MgCdZnTe3 [Cm, #8] was studied in HSEsol, where its calculated smallest direct gap equals 2.105 eV.
Within B3LYP, MgZnSeS [P1] (+2.4% biaxial strain in the (001) plane) is found to have a calculated smallest direct gap of 3.194 eV.
Within DD-r²SCANH, Ga2SnSi3O11 [P1, #1] is found to have a calculated smallest direct gap of 6.726 eV.
Li3Sb [Fm-3m] (+3% biaxial strain in the (001) plane) was studied in evGW0@PBEsol, where its calculated smallest direct gap equals 2.984 eV. In the lab, Li3Sb (Fm-3m) shows a smallest direct gap of 3.1 eV (film, optical).
Si3GeTe4I4 [P1, #1] was studied in rVV10, where its calculated smallest direct gap equals 0.335 eV.
Zn2HgPI3 [Pm, #6] was studied in r²SCAN+SOC, where its calculated smallest direct gap equals 1.922 eV.
ordered Cd0.5Zn0.5Se [P-4m2, #115] was studied in PBEsol, where its calculated smallest direct gap equals 0.707 eV. As measured, Cd0.5Zn0.5Se (alloy, F-43m) has a band gap of 2.1 eV (experimental value quoted from Adachi's 2009 compilation).
In2PAs [P3m1] (-1.2% biaxial strain in the (0001) plane) was studied in r²SCAN+D3(BJ), where its calculated smallest direct gap equals 0.519 eV.
Within GAM, NaHgSbSe4 [I-4, #82] (lattice fixed to that of NaHgSbS4) is found to have a calculated smallest direct gap of 1.206 eV.
Within LC-ωPBE, CdBeZn2S4 [P3m1, #156] (lattice fixed to that of MgBeZn2S4) is found to have a calculated smallest direct gap of 8.197 eV.
NaSrP [P4/nmm, #129] was studied in HSE06, where its calculated smallest direct gap equals 0.869 eV.
CaPb2SnTe4 [P2/m] (+1.2% uniaxial strain along [001]) was studied in DD-r²SCANH, where its calculated smallest direct gap equals 0.939 eV.
Within evGW0@r²SCAN, ScZnAlO4 [Imma, #74] is found to have a calculated smallest direct gap of 5.879 eV.
zinc blende magnesium selenide (pressurized to 1.5 GPa) was studied in HSE06, where its calculated smallest direct gap equals 3.790 eV. In experiments on MgSe (zinc blende, F-43m) at ambient pressure, the band gap is 4.05 eV (300 K).
Within HSE06, ordered Ge0.625Si0.375 [Cm, #8] ((010) biaxial strain, ε∥ = +2%, ε⊥ = 0) is found to have a calculated smallest direct gap of 1.143 eV, an energy relative to the unstrained cell of 10.83 meV/atom and a mean in-plane stress, positive in tension of 3.817 GPa.
Within GW (G0W0@HSE06), Ga2Sc2AlN5 [R3m, #160] (pressurized to 12 GPa) is found to have a calculated smallest direct gap of 2.773 eV.
Sb4Se4BrCl3 [P3m1] (-3.6% uniaxial strain along [1-100]) was studied in r²SCAN0, where its calculated smallest direct gap equals 2.313 eV.
dipotassium ditelluride [Pbam, #55] was studied in HSE06, where its calculated smallest direct gap equals 1.571 eV.
Within PBEsol, LiTiRhPb [F-43m, #216] (uniaxial [001] strain of +0.5%) is found to have a calculated smallest direct gap of 1.383 eV.
BaCuBSe3 [C2/m, #12] was studied in MS1, where its calculated smallest direct gap equals 1.226 eV.
Within DD-PBE0, beryllium peroxide [Pa-3, #205] is found to have a calculated smallest direct gap of 8.022 eV.
InGaCdO4 [R3m] was studied in DD-RSH-CAM, where its calculated smallest direct gap equals 3.048 eV.
gallium nitride (uniaxial [1-100] strain of -2.4%) was studied in HSE06, where its calculated smallest direct gap equals 3.143 eV. Experiment gives unstrained GaN (2H, P63mc) a band gap of 3.4 eV.
Within PBEsol, ZrN2O6F2 [P-3m1, #164] is found to have a calculated smallest direct gap of 2.490 eV.